Calculated properties

MoCr4N5 in P-6m2 by PBEsol → mass density 7.520 g/cm^3, mean nearest-neighbour (NN) spacing 2.024 Å, a-axis length 2.699 Å, c lattice constant 13.09 Å, average of the 6 shortest interatomic distances from the Cr site 2.014 Å
WO3 in Pm-3m by PBE (remark: doubtful) → mass density 6.899 g/cm^3; vs observed: WO3 (P21/c): density 7.16 g/cm³ (specific gravity)
NiCo4Mn3 in Amm2 by PBEsol → mass density 9.508 g/cm^3, mean nearest-neighbour (NN) spacing 2.389 Å, a-axis length 3.873 Å, unit-cell edge length b 4.884 Å, c lattice constant 8.482 Å, average of the 12 shortest interatomic distances from the Mn site 2.422 Å
Al4Ga4N3As5 in Pm by PBEsol → mass density 4.759 g/cm^3, mean nearest-neighbour (NN) spacing 2.122 Å, a-axis length 6.462 Å, unit-cell edge length b 3.638 Å, c lattice constant 11.93 Å, β (conventional cell) 90.29 deg
ordered Sn0.5Si0.5C in P-4m2 by PBE → mass density 5.382 g/cm^3, mean nearest-neighbour (NN) spacing 1.996 Å, a-axis length 3.327 Å, c lattice constant 4.762 Å, average of the 4 shortest interatomic distances from the Sn site 2.163 Å
SnSi2C3 in Imm2 by PBE → mass density 3.906 g/cm^3, mean nearest-neighbour (NN) spacing 1.838 Å, a-axis length 2.814 Å, unit-cell edge length b 3.150 Å, c lattice constant 20.23 Å, average of the 2 shortest interatomic distances from the Sn site 2.205 Å
SrSbBr in Fdd2 by PBEsol → mass density 4.787 g/cm^3, mean nearest-neighbour (NN) spacing 3.026 Å, a-axis length 4.944 Å, unit-cell edge length b 10.20 Å, c lattice constant 15.93 Å, average of the 8 shortest interatomic distances from the Sr site 3.333 Å
MgCaF4 in Cmc21 by PBE → mass density 2.991 g/cm^3, mean nearest-neighbour (NN) spacing 2.047 Å, a-axis length 3.861 Å, unit-cell edge length b 14.83 Å, c lattice constant 5.444 Å, minimum nearest-neighbour distance for Mg 1.947 Å
Pb4Te3Se in Pm-3m by PBEsol → mass density 8.344 g/cm^3, mean nearest-neighbour (NN) spacing 3.178 Å, a-axis length 6.357 Å, average of the 6 shortest interatomic distances from the Pb site 3.178 Å
1T-IrTe2 by PBE → mass density 9.853 g/cm^3, mean nearest-neighbour (NN) spacing 2.670 Å, a-axis length 3.975 Å, c lattice constant 5.510 Å, average of the 6 shortest interatomic distances from the Ir site 2.670 Å; vs observed: density 10.3 g/cm³ (X-ray density), a = 3.94, c = 5.406 Å (single crystal, 300 K, single-crystal X-ray diffraction)
Pd3Cu3Sn2 in R-3m by PBE → mass density 9.989 g/cm^3, mean nearest-neighbour (NN) spacing 2.682 Å, a-axis length 4.417 Å, c lattice constant 22.06 Å, average of the 8 shortest interatomic distances from the Pd site 2.748 Å
SnBeSe2 in R-3m by PBEsol → mass density 5.948 g/cm^3, mean nearest-neighbour (NN) spacing 2.616 Å, a-axis length 3.729 Å, c lattice constant 19.87 Å, average of the 6 shortest interatomic distances from the Be site 2.498 Å
ordered Cd0.125Hg0.25Zn0.625Te in Pm by LDA → mass density 6.584 g/cm^3, mean nearest-neighbour (NN) spacing 2.634 Å, a-axis length 7.553 Å, unit-cell edge length b 4.344 Å, c lattice constant 14.31 Å, β (conventional cell) 90.00 deg
SnP2 in Pa-3 by PBEsol → mass density 4.811 g/cm^3, mean nearest-neighbour (NN) spacing 2.320 Å, a-axis length 6.294 Å, average of the 6 shortest interatomic distances from the Sn site 2.676 Å
ordered Zr0.25Hf0.75N in C2/m by PBEsol → mass density 12.32 g/cm^3, mean nearest-neighbour (NN) spacing 2.244 Å, a-axis length 10.59 Å, unit-cell edge length b 3.191 Å, c lattice constant 5.534 Å, β (conventional cell) 100.1 deg
YTaO4 in P-4m2 by PBE → mass density 7.914 g/cm^3, mean nearest-neighbour (NN) spacing 2.103 Å, a-axis length 3.589 Å, c lattice constant 5.438 Å, average of the 4 shortest interatomic distances from the Y site 2.181 Å; vs observed: YTaO4 (phase not stated): density 7.5 g/cm³ (Nb-activated phosphor)